DFT results

| crystal | symmetry | theory | volume per atom [Å³ per atom] | measured |
|---|---|---|---|---|
| Yb(OH)2Cl | P2_1/m, #11 | r²SCAN+rVV10 | 11.3 | volume 11.44 Å³/atom (141 K, diffraction) |
| MnSc3O7 | P2_1, #4 | r²SCAN+U | 10.7 | - |
| ScNi3Al9 | R32, #155 | DFT (r2SCAN) | 15.4 | - |
| Li3Cu4NiO8 | C2/m | r²SCAN+U | 9.1 | - |
| Mg4Pd7Pt | P-1, #2 | DFT (r2SCAN) | 15.5 | - |
| LiAg2Bi3S6 | C2/m, #12 | DFT (r2SCAN) | 22.1 | - |
| K7OI4 | C2/m, #12 | r²SCAN+rVV10 | 41.7 | - |
| CaRuSi | P4/nmm, #129 | DFT (r2SCAN) | 20.0 | - |
| Ce3Al4Si6 | P-3m1, #164 | DFT (r2SCAN) | 21.0 | - |
| N2H4·H2O | P3_121, #152 | r²SCAN+rVV10 | 7.7 | - |
| LaPdAgIn | R3m, #160 | DFT (r2SCAN) | 23.5 | - |
| Li2Sr2ZrS5 | C2/m, #12 | DFT (r2SCAN) | 21.6 | - |
| Ca6ZnGa | I4/mmm, #139 | DFT (r2SCAN) | 33.2 | - |
| RbCrSnS4 | Pm, #6 | r²SCAN+rVV10 | 25.3 | - |
| Ti9NbAl2 | P4/mmm, #123 | DFT (r2SCAN) | 16.9 | - |
| Zr2PdZn | P4/mmm, #123 | DFT (r2SCAN) | 18.5 | - |
| Ba(AsF6)(BF4) | Pnma, #62 | DFT (r2SCAN) | 15.3 | - |
| Rb2PbHg2Te4 | C2/m, #12 | r²SCAN+rVV10 | 36.1 | - |
| C12H14CdI2N2 | C2/c, #15 | r²SCAN+rVV10 | 12.0 | - |
| Co2IrO6 | P4_2/mnm, #136 | r²SCAN+U | 9.3 | - |
| YMg3Pt12 | P4/mmm, #123 | DFT (r2SCAN) | 15.7 | - |
| Y6Pt2Te3S | C2/m | r²SCAN+rVV10 | 26.4 | - |
| Hf2CoPd | C2/m | DFT (r2SCAN) | 17.0 | - |
| Ba4In6Bi7 | Im-3m, #229 | r²SCAN+rVV10 | 33.4 | - |
| Ca3Zn3In8 | Immm | DFT (r2SCAN) | 23.8 | - |
| RhAuIn4 | P4/mmm | DFT (r2SCAN) | 22.3 | - |
| Na2LaCeTi4O12 | C2, #5 | r²SCAN+U | 11.5 | - |
| La2Pd4SbAs3 | P-4m2, #115 | DFT (r2SCAN) | 20.6 | - |
| La2RhPt3Al4 | P-4m2 | DFT (r2SCAN) | 19.2 | - |
| Fr4P2S6 | C2/m, #12 | r²SCAN+rVV10 | 37.5 | - |
| CsRb2SiF7 | P4/mbm, #127 | DFT (r2SCAN) | 17.2 | volume 17.59 Å³/atom (diffraction) |
| calcium manganese pyrophosphate (CaMnP2O7) | P2_1/c, #14 | r²SCAN+U | 12.2 | CaMnP2O7 (P-1): volume 11.81 Å³/atom (diffraction) |